Simulation summary

r2SCAN predicts that N_O (6-fold site) in antiferrodistortive europium titanate (16.7% N) has a density of electronic states g(E) within roughly 0.4 eV on either side of the Fermi level of 0.506 states/eV per atom, a spin polarisation in the vicinity of the Fermi level of 99.54 %, a total spin moment per cell of 13 μ_B and a highest spin moment of any atom of 6.227 μ_B. PET-OMat-S (machine-learned potential) predicts that the (101) face of NiCo2Si6 (#139) (14.8 Å film) has a surface energy σ of 1.6 J m-2. PBE+D4 predicts that the (11-20) face of Bi2ZnCdK2 (#187) (9.6 Å film) has an electron affinity (EA) of 3.2 eV. PBE gives the (10-10) surface of WN (P63mc) (7.6 Å film) a surface energy σ of 1.3 J m-2. PW91 gives ZnBeSe2 (#156) a calculated largest gap near EF of 2.093 eV and a calculated highest occupied to lowest unoccupied eigenvalue gap of 2.093 eV. PBEsol predicts that the (11-20) face of Al2InSrSb (#156) (4.5 Å film) has an electron affinity (EA) of 3.5 eV. PET-OMAD-S (machine-learned potential) predicts that ordered Sr0.5Ca0.5 (#221) has a V/N of 45 Å³ per atom. PBEsol predicts that a neutral In-on-Ga antisite in In2GaAlO6 (P-6m2) (40-atom cell) has an average outward relaxation of the first-neighbor shell around the defect of 0.122 Å and a largest host-atom relaxation distance of 0.126 Å. vdW-DF-C09 gives a sheet of Bi4Sb2Te4S5 (remark: doubtful: it includes the strain energy of another functional's geometry) a mixing energy relative to isostructural Bi4Sb2Te9 and Bi4Sb2S9 sheets of 46.54 meV atom⁻¹. PBEsol predicts that V_Ru[0] in CsCl-type ruthenium monosilicide (32-atom cell, Ru-rich) has a ΔEf of 2.2 eV. When NiSi (Pnma) is measured, the band gap is 0 eV (metallic, no gap). BLYP predicts that nickel monosilicide (#59) has a calculated band gap of 0.0 eV. PBE gives Ge3C (P63mc) a V/N of 18 Å³ per atom. PBEsol predicts that Zn_Co in Al3Ni2Co (#164) (1 in 6) has a density of electronic states g(E) within roughly 0.4 eV on either side of the Fermi level of 0.515 states/eV per atom. LDA gives V_Si[0] (site 1 of 2) in ordered Ge0.25Si0.75O2 (#65) (24-atom cell) (remark: doubtful: the moment doesn't fit the electron count, so bands are partly filled on this k-mesh) a total spin moment per cell of 3.367 μ_B and a highest spin moment of any atom of 0.425 μ_B. PBEsol predicts that PdPtTe4 (#14) has a formation enthalpy of -0.3 eV per atom. PBEsol gives the (11-20) face of PtSeTe (#156) (3.9 Å film) a surface energy σ of 0.7 J m-2. PET-MAD-S 1.6 (machine-learned potential) gives AlIn2PAs2 (#8) a V/N of 26 Å³ per atom. As measured, MnTe2 (Pa-3) has a volume of 27.89 Å³/atom (diffraction). PBE gives manganese ditelluride (#205) a V/N of 25 Å³ per atom. r2SCAN+D3(BJ) gives Sn3ZrSe2S6 (#12) a me* of 0.54 m_e. PET-OMat-S (machine-learned potential) predicts that the (010) face of Ge4S2SeTe (#8) (5.9 Å film) has a surface energy σ of 0.3 J m-2. PBEsol gives the (11-20) face of NbTaCN (#166) (6.3 Å film) a surface energy σ of 3.0 J m-2. MACE-MPA-0 (machine-learned potential) gives TiZrSe2S2 (#65) a shear modulus (VRH average) of 31.23 GPa, a Young's modulus E in the Hill approximation of 82.13 GPa and a Γ-point frequency of the computational cell's topmost phonon branch of 326.4 cm⁻¹. HSE06 predicts that the (100) face of GaIn3Te2Se2 (#5) (12.2 Å film) (remark: doubtful: the cells may differ in a second way, such as a distortion that only some of them made, so their differences needn't come from the stated change) has a calculated band gap of 1.0 eV. PBEsol gives the (11-20) face of AlGaInAs3 (#156) (8.2 Å film) a surface energy σ of 0.6 J m-2.